DFT results

| Crystal | Symmetry | System | Functional | Result | experiment |
|---|---|---|---|---|---|
| příbramite (CuSbSe2) | Pnma | - | DD-r²SCANH with spin-orbit coupling | theoretical electronic band gap 1.0 eV | optical gap = 1.04 eV (taken as an indirect gap, at an unstated temperature, by diffuse reflectance, on a powder) |
| LaMg6Ge2 | C2/m | - | r²SCAN | shear modulus G 32 GPa; E 79 GPa | - |
| CaZrNi2As2 | P63/mmc | - | HSE06 with spin-orbit coupling | theoretical electronic band gap 0.0 eV | - |
| Ca2Pd2Bi | Immm | - | r²SCAN | ρ 7.09 g/cm³; cohesive energy E_c 3.72 eV atom⁻¹; density of states at the Fermi level 0.37 per eV per atom | - |
| CsBF4 | Pnma | - | DD-RSH-CAM with spin-orbit coupling | theoretical excess of the smallest direct bandgap over the fundamental bandgap at the DD-RSH-CAM level 0.00 eV | - |
| BiGeTe3 | P-31m | - | the study of doping limits (r²SCAN+rVV10, against HSE06's band edges) | p-type doping limit relative to the valence band maximum -0.33 eV | - |
| stannite-type Cu2CdGeTe4 | - | - | r²SCAN+rVV10 | elongation of the Wulff shape 1; flatness of the Wulff polyhedron 1.138; weighted surface energy of the Wulff shape 0.51 J/m2; formation energy of a 5 nm nanoparticle -0.086 eV atom⁻¹; Wulff shape sphericity Ψ 0.95 | - |
| L12 Pt3In | Pm-3m | - | r²SCAN | shear modulus G 68 GPa; E 185 GPa | - |
| gamma-TiCu (001) | - | - | r²SCAN | r²SCAN adsorption energy of Cl -1.822 eV | - |
| La2NiZn | P21/m | - | r²SCAN | shear modulus G 11 GPa; E 29 GPa | - |
| CuGeSiP3 (11-1) | Cm | - | r²SCAN | specific surface energy 0.8 J/m2 | - |
| Zr3CdN | Pm-3m | - | r²SCAN | theoretical electronic band gap 0.0 eV | - |
| BiSe2 | C2/m | orbitals: Bi Se | r²SCAN+D3 | E_exf per unit area 25.5 meV Å⁻²; monolayer VBM Bi(s) fraction 5 %; Bi p contribution to the monolayer valence band maximum 2 %; monolayer VBM Se(s) fraction 0.00 %; Se p contribution to the monolayer valence band maximum 92 %; Bi s-orbital character of the CBM in the freestanding monolayer 3 % | - |
| MnNiAl2 | I4/mmm | - | r²SCAN | magnetization M 0.0 μB/atom | Ni0.5Mn0.5Al (alloy, Pm-3m): saturation moment per atom = 0.385 μB (4 K, vibrating sample magnetometry) |
| Nb25S48 | Cm | (100) surface | r²SCAN+rVV10 | specific surface energy 0.3 J/m2 | - |
| Ba3ZrNb5O12 | P4/nmm | - | r²SCAN | shear modulus G 111 GPa; E 277 GPa | - |